Task: estimate the r2SCAN+rVV10 result for CaGaBr (#164).
Answer: volume 27.4 Å³ per atom

Q: What does r2SCAN+rVV10 give for ZnPO3I (#4)?
A: The volume is 19.4 Å³ per atom.

Task: estimate the DFT-r2SCAN result for LaTiNbO6 (#146).
Answer: volume 13.2 Å³ per atom

Measurements on MoO3 (Pnma) find a volume of 12.69 Å³/atom (diffraction).
Q: What does vdW-DF-cx give for epsilon-molybdic oxide?
A: The volume is 12.9 Å³ per atom.

Task: estimate the r2SCAN+rVV10 result for MgAl2Se4 (#166).
Answer: volume 23.9 Å³ per atom

Task: estimate the DFT-r2SCAN result for MoRhSi (#62).
Answer: volume 13.9 Å³ per atom

Q: What does DFT-r2SCAN give for CaRhH2 (#123)?
A: The volume is 11.4 Å³ per atom.

Q: What does DFT-r2SCAN give for β-niobium monohydride?
A: The volume is 10.4 Å³ per atom.

Q: What does r2SCAN+rVV10 give for Lu2In3Sn3 (R-3m)?
A: The volume is 24.1 Å³ per atom.

Q: What does DFT-r2SCAN give for Rb2MgSiO4 (#82)?
A: The volume is 15.8 Å³ per atom.

Task: estimate the r2SCAN+rVV10 result for YGaS (#129).
Answer: volume 21.2 Å³ per atom

Q: What does DFT-r2SCAN give for CsSb(CO3)F2 (P-1)?
A: The volume is 19.1 Å³ per atom.

Task: estimate the DFT-PBE result for LiSrGa (P-6m2).
Answer: volume 27.5 Å³ per atom

Q: What does DFT-HSE06 give for HgGaF4 (#2)?
A: The volume is 16.9 Å³ per atom.

Q: What does r2SCAN+rVV10 give for K3Cu2AuAs2 (#12)?
A: The volume is 24.6 Å³ per atom.

Task: estimate the DFT-HSE06 result for SrPoO3 (#161).
Answer: volume 17.3 Å³ per atom

Task: estimate the DFT-PBE result for Sr2Se (P4/nmm).
Answer: volume 40.0 Å³ per atom

Task: estimate the r2SCAN+rVV10 result for Ni4Bi13I6 (#71).
Answer: volume 33.4 Å³ per atom

Q: What does r2SCAN+U give for Li2Ni2TiO5 (#2)?
A: The volume is 9.0 Å³ per atom.

Q: What does DFT-r2SCAN give for NaCa3SbO6 (R-3c)?
A: The volume is 13.0 Å³ per atom.

Q: What does optB86b-vdW give for K2InBrCl2 (#71)?
A: The volume is 32.6 Å³ per atom.

Task: estimate the DFT-r2SCAN result for Tl2HgSnSe4 (I-42m).
Answer: volume 29.0 Å³ per atom

Q: What does r2SCAN+rVV10 give for TcO2F3 (#14)?
A: The volume is 12.9 Å³ per atom.

Q: What does DFT-r2SCAN give for NaLiCdO2 (#156)?
A: The volume is 12.4 Å³ per atom.